DFT results

Compound; Space group; Case; Functional; Result; measured
δ′-niobium nitride; #194; -; r²SCAN; "elastic stiffness c13 164.4 GPa; elastic stiffness c33 666.2 GPa; elastic stiffness c44 210.9 GPa; Poisson's ratio from the Hill-averaged bulk and shear moduli 0.238; vL (polycrystal) 8.611 km s⁻¹; speed of sound (shear waves, polycrystal) 5.049 km s⁻¹"; NbN (hexagonal epsilon-NbN, P63/mmc): Poisson's ratio = 0.272 (ceramic, 300 K, ultrasonic interferometry), longitudinal speed of sound = 8.77 km/s (ceramic, 300 K, ultrasonic interferometry), transverse speed of sound = 4.91 km/s (ceramic, 300 K, ultrasonic interferometry)
ordered Hf0.5Ti0.5N; #123; -; r²SCAN; "elastic stiffness c13 119.4 GPa; elastic stiffness c33 632.0 GPa; elastic stiffness c44 149.5 GPa; Poisson's ratio from the Hill-averaged bulk and shear moduli 0.237; vL (polycrystal) 7.333 km s⁻¹; speed of sound (shear waves, polycrystal) 4.305 km s⁻¹"; -
wurtzite gallium arsenide; #186; -; LDA; "elastic stiffness c13 34.35 GPa; elastic stiffness c33 163.7 GPa; elastic stiffness c44 35.37 GPa; Poisson's ratio from the Hill-averaged bulk and shear moduli 0.258; calculated Vickers hardness (empirical relation) 6.611 GPa; vL (polycrystal) 4.997 km s⁻¹"; "GaAs (F-43m): longitudinal speed of sound = 5.09 km/s (298 K); GaAs (sphalerite, F-43m): Poisson's ratio = 0.29, Vickers hardness = 7.5 GPa (50 g load)"
SrFeCO2; #123; FM state; GGA-PBE; "elastic stiffness c13 56.23 GPa; elastic stiffness c33 355.2 GPa; elastic stiffness c44 33.67 GPa; highest spin moment of any atom 1.927 μB"; -